Calculated properties

Li₃ScCu₃Al₂ in P3m1 by DFT (PBE) → average volume per atom 14.9 Å³/atom
Na₂Rh₃CuB₄ in C222 by r2SCAN meta-GGA → average volume per atom 13.7 Å³/atom
V2B2O5 in P21 by r2SCAN+U → average volume per atom 10.1 Å³/atom
BaCdTl in P6₃/mmc by r2SCAN meta-GGA → average volume per atom 33.5 Å³/atom
RbLa(O₂)₂ in I4/mcm, no spin by HSE06 hybrid DFT → average volume per atom 18.9 Å³/atom
Hf₁₂Zr₃N₂ in P1̄ by r2SCAN meta-GGA → average volume per atom 20.3 Å³/atom
KEuGe₂O₆ in P4/mmm by r2SCAN meta-GGA → average volume per atom 10.8 Å³/atom [experiment: KEuGe2O6 (C2/c): volume = 14.78 Å³/atom (293 K, diffraction)]
BiSeCl (bismuth selenide chloride) in Pnma by r2SCAN+D3 → average volume per atom 28.0 Å³/atom
Li2VF4 in Imma by r2SCAN+U → average volume per atom 10.6 Å³/atom
MnP₂O₆ (manganese(II) metaphosphate) in I4₁22 by DFT (PBE) → average volume per atom 30.2 Å³/atom [experiment: MnP2O6 (C2/c): volume = 12.59 Å³/atom (diffraction)]
Ag₃F₈ in P1̄ by r2SCAN meta-GGA → average volume per atom 14.1 Å³/atom [experiment: Ag3F8 (P21/c): volume = 13.71 Å³/atom (diffraction)]
FeAsO₄ (iron(III) arsenate) in Pc by r2SCAN+U → average volume per atom 17.1 Å³/atom [experiment: FeAsO4 (P21/c): volume = 12.36 Å³/atom (diffraction)]
CaOsBH in P4/nmm by r2SCAN meta-GGA → average volume per atom 15.0 Å³/atom
Hg₃SbF₆ in P3̄1m by r2SCAN+rVV10 → average volume per atom 16.4 Å³/atom
MgCdSiS4 in I-4 by r2SCAN+rVV10 → average volume per atom 22.2 Å³/atom
CeVB₄ in P6/mmm by r2SCAN meta-GGA → average volume per atom 9.8 Å³/atom